First-principles data

- NV (space group P6₃/mmc): GFN1-xTB (tight binding) volume per atom 7.7 Å³ per atom; vs lab value: NV (Fm-3m): volume 8.77 Å³/atom (diffraction)